Computed values

Task: estimate the DFT (r2SCAN) result for Ag3F8 (C2/m).
Answer: formation energy from the elements -1.2 eV per atom

Q: What does DFT (r2SCAN) give for Hg3TeI4 (R3c)?
A: The formation energy from the elements is -0.3 eV per atom.

Q: What does r2SCAN+rVV10 give for monoclinic Li3ScBr6 (C2, monoclinic)?
A: The formation energy from the elements is -1.8 eV per atom.

Q: What does r2SCAN+rVV10 give for ilmenite CdTiO3 (R-3)?
A: The formation energy from the elements is -2.6 eV per atom.
In experiments on it, the formation enthalpy is -1231 kJ/mol (298 K, Barin's thermochemical tables).

Q: What does r2SCAN+rVV10 give for Li2Ge(CN2)2 (P-3m1)?
A: The formation energy from the elements is -0.3 eV per atom.

Task: estimate the DFT (r2SCAN) result for Au2Ga3 (P63/mmc).
Answer: formation energy from the elements -0.2 eV per atom

Q: What does DFT (r2SCAN) give for Li5Cr3O8 (F222)?
A: The formation energy from the elements is -2.3 eV per atom.

Task: estimate the r2SCAN+rVV10 result for Cs2NaLi2I5 (C2/m).
Answer: formation energy from the elements -1.6 eV per atom

Q: What does DFT (r2SCAN) give for rhombohedral Rb2Pt3Te4 (R-3m, rhombohedral)?
A: The formation energy from the elements is -0.7 eV per atom.

Q: What does PBE0 give for cubic Ra2LaReO6 (Fm-3m, cubic)?
A: The formation energy from the elements is -2.6 eV per atom.

Task: estimate the DFT (r2SCAN) result for Na3La3SnGe2 (P-62m).
Answer: formation energy from the elements -0.6 eV per atom

Q: What does DFT (r2SCAN) give for tetragonal SrTcAsF (P4/nmm, tetragonal)?
A: The formation energy from the elements is -2.0 eV per atom.

Q: What does DFT (r2SCAN) give for tetragonal Mg3B2N4 (P4_2/mcm, tetragonal)?
A: The formation energy from the elements is -1.0 eV per atom.

Q: What does DFT (r2SCAN) give for monoclinic Rb2CoFeS4 (C2, monoclinic)?
A: The formation energy from the elements is -0.9 eV per atom.

Q: What does r2SCAN+rVV10 give for trigonal GdBiI6 (P-31c, trigonal)?
A: The formation energy from the elements is -1.1 eV per atom.

Q: What does DFT (r2SCAN) give for monoclinic SrFe2O4 (Cm, monoclinic)?
A: The formation energy from the elements is -2.1 eV per atom.

Q: What does r2SCAN+rVV10 give for monoclinic TlMnCrO4 (P2_1/m, monoclinic)?
A: The formation energy from the elements is -2.0 eV per atom.

Q: What does DFT (r2SCAN) give for VW4SiB2 (I4/mcm)?
A: The formation energy from the elements is -0.5 eV per atom.

Q: What does r2SCAN+rVV10 give for orthorhombic Cs2AuBi (Cmcm, orthorhombic)?
A: The formation energy from the elements is -0.5 eV per atom.

Q: What does DFT (r2SCAN) give for tetragonal Mn5CoGa2 (I-42d, tetragonal)?
A: The formation energy from the elements is -0.2 eV per atom.

Task: estimate the r2SCAN+U result for triclinic K13Fe4O17 (P-1, triclinic).
Answer: formation energy from the elements -1.5 eV per atom

Task: estimate the DFT (r2SCAN) result for Cs4SnCl6 (R-3c).
Answer: formation energy from the elements -2.0 eV per atom

Task: estimate the DFT (r2SCAN) result for orthorhombic RbLi2As (Pmmn, orthorhombic).
Answer: formation energy from the elements -0.7 eV per atom

Q: What does DFT (r2SCAN) give for rhombohedral La2GeI2 (R-3m, rhombohedral)?
A: The formation energy from the elements is -1.5 eV per atom.

Q: What does r2SCAN+U give for MnAs2O6 (P-31m)?
A: The formation energy from the elements is -1.6 eV per atom.

Task: estimate the DFT (r2SCAN) result for hexagonal BaAg4Cd (P-6m2, hexagonal).
Answer: formation energy from the elements -0.2 eV per atom

Q: What does DFT (r2SCAN) give for rhombohedral Gd4O2N3H (R3m, rhombohedral)?
A: The formation energy from the elements is -2.1 eV per atom.

Task: estimate the DFT (r2SCAN) result for orthorhombic ZrBe2 (Imma, orthorhombic).
Answer: formation energy from the elements -0.2 eV per atom

Task: estimate the DFT (r2SCAN) result for KCr3O8 (C2/m).
Answer: formation energy from the elements -2.1 eV per atom

Task: estimate the DFT (PBE) result for tetragonal Mo2IrB2 (P4/mbm, tetragonal).
Answer: formation energy from the elements -0.4 eV per atom

Task: estimate the DFT (r2SCAN) result for tetragonal KLaMg2Pb2 (P4/nmm, tetragonal).
Answer: formation energy from the elements -0.5 eV per atom

Task: estimate the hybrid DFT (HSE06) result for rhombohedral Be2BCN (R3m, rhombohedral).
Answer: formation energy from the elements -0.6 eV per atom